monoclinic Ni8Sr8O23 in Pm, No. 6, pH: 14; a Pourbaix diagram (r2SCAN+U, with tabulated energies of ions and oxides); energy above the Pourbaix hull at pH = 14 and E = 1.6 V: 0.08 eV/atom; fraction of atoms, not counting oxygen and hydrogen, that pass into solution or the gas phase at pH 14 and a potential of 1.6 V: 50 %; PBR based on oxygen-containing solid products (pH 14, 1.6 V): 0.5
monoclinic TlNa3K2O4 in P21/m, No. 11, pH: 14; a Pourbaix diagram (r2SCAN, with tabulated energies of ions and oxides); energy above the Pourbaix hull at pH = 14 and E = 1.6 V: 0.70 eV/atom; fraction of atoms, not counting oxygen and hydrogen, that pass into solution or the gas phase at pH 14 and a potential of 1.6 V: 100 %; PBR based on oxygen-containing solid products (pH 14, 1.6 V): 0.0